C3H11MnNO8P2 (P-1): calculated and measured properties

### Volume
| source | value | notes |
|---|---|---|
| r2SCAN+U+rVV10 | 8.66 Å³/atom | calculated |
| lab | 8.97 Å³/atom | 293 K, diffraction |